Calculations on Zn3In2Se6 [R3] with DFT-r2SCAN yield a volume of 26 Å³ per atom. With DFT-r2SCAN, we obtain for Li2IrGa [F-43m] a B0 of 105 GPa. Calculations on K2Ca2Si2O7 [C2/m] with DFT-r2SCAN yield a calculated band gap of 4.2 eV. With r2SCAN+rVV10, we obtain for the (40-1) surface of AlCl3 [C2/m] an E_surf of 0.1 J/m2. With DFT-r2SCAN, we obtain for the (012) surface plane of NbCuGe [Pnma] an E_surf of 1.9 J/m2. Calculations on Tb2NiMnO6 [P21/c] (temperature: 300, grain: 50, mass of: Tb, mass: 45.0) with Boltzmann equation in r2SCAN+U, with Tb's mass set to 45 (remark: without scattering by spins) yield an average lattice thermal conductivity at 300 K (BTE, r2SCAN+U) with the atomic mass of one element changed of 8.94 W m⁻¹ K⁻¹, a phonon thermal conductivity κph in the best heat-conducting direction at 300 K with the mass of one atomic species altered (Boltzmann transport, r2SCAN with a Hubbard U correction) of 9.71 W m⁻¹ K⁻¹, a lattice thermal conductivity along the least conductive direction at 300 K (BTE, r2SCAN+U, atomic mass of one element modified) of 8.52 W m⁻¹ K⁻¹, a r²SCAN+U Boltzmann-transport phonon thermal conductivity anisotropy factor (maximum/minimum) at 300 K with one element's atomic mass altered of 1.14, a directionally averaged lattice thermal conductivity of the isotopically pure crystal at 300 K from the Boltzmann transport equation using r²SCAN+U, with an altered atomic mass for one element of 8.98 W m⁻¹ K⁻¹ and a κL along a at 300 K (r2SCAN+U BTE, one element's mass changed) of 8.69 W m⁻¹ K⁻¹. With an independent-particle absorption spectrum (r2SCAN+U), we obtain for Sr3Mo2O7 [C2/c] a theoretical maximum solar cell efficiency for a film 100 nm thick of 11.3 %. With DFT-HSE06, we obtain for Ca3WO6 [P21/c] (remark: without LO-TO splitting) a highest optical phonon frequency at Γ of 830 cm-1. In experiments on Ca3WO6 (P21/c), the highest zone-centre phonon is 811 cm⁻¹ (powder, Raman). With r2SCAN+U, we obtain for AlMoO4 [Cmmm] a B0 of 246 GPa. With r2SCAN, harmonic, we obtain for BaZn2(AsO4)2 [P21/c] a min. optical phonon freq. at Γ (DFT-r2SCAN, neg. if imag.) of 43 cm-1, a highest q = 0 phonon frequency from the analytic part of the r2SCAN dynamical matrix of 894 cm-1, a r2SCAN minimum phonon frequency ω_min over cell-doubling modes (< 0 if imaginary) of 31 cm-1, a largest imaginary phonon frequency (r2SCAN, given as negative, 0 if none) of 0 cm-1, a maximum phonon wavenumber at the r2SCAN level of 911 cm-1 and a first moment of the normalized r2SCAN phonon density of states of 366 cm-1. Calculations on Nb2Co3Si Laves phase with DFT-r2SCAN yield a ratio of the second-largest to the largest principal plasma energy of 0.89, a solar absorptivity of a planar surface of 37 %, a daylight transmittance at a film thickness of 200 nm of 0.00 %, a Q_LSP (−ε′/ε″) at 555 nm of 0.00, a R(555 nm) of 57 % and a reflectivity difference ΔR between polarisations at λ = 555 nm of 0 points. With DFT-r2SCAN, we obtain for ordered BeSiAs0.5P1.5 [C2] a TDDFT absorption depth at 30.4 nm of 184.3 nm, a TDDFT absorption depth at 58.4 nm of 38.1 nm, a TD-DFT reflectivity R at λ = 30.4 nm of 0.22 %, a TD-DFT reflectivity R at λ = 58.4 nm of 10.6 % and a ratio of the absorption depth at 30.4 nm to that at 58.4 nm of 4.8. Calculations on TiSn2O6 [P42/mnm] with r2SCAN+U+rVV10 yield a largest eigenvalue of κ_lat (r2SCAN+U, phonon BTE, T = 300 K) of 24.90 W m⁻¹ K⁻¹ and a relative increase in lattice thermal conductivity κ_lat without isotope scattering at 300 K, from r2SCAN+U with van der Waals corrections of 2.8 %. With r2SCAN+D4, we obtain for Sb4Te2Se [R-3m] a crystallographic density Dx of 6.21 g/cm³, a decomposition energy ΔEd (compound minus competing phases) of 9 meV/atom and a N(EF) of 0.01 per eV per atom. Calculations on Ag2CdSiS4 [Pc] with r2SCAN+rVV10 yield a calculated band gap of 1.9 eV. In the lab, Ag2CdSiS4 (Pmn21) shows a band gap of 2.56 eV (powder, diffuse reflectance). With rev-vdW-DF2, we obtain for titanium disulfide [R-3m] a magnetization M of 0.0 μB per atom.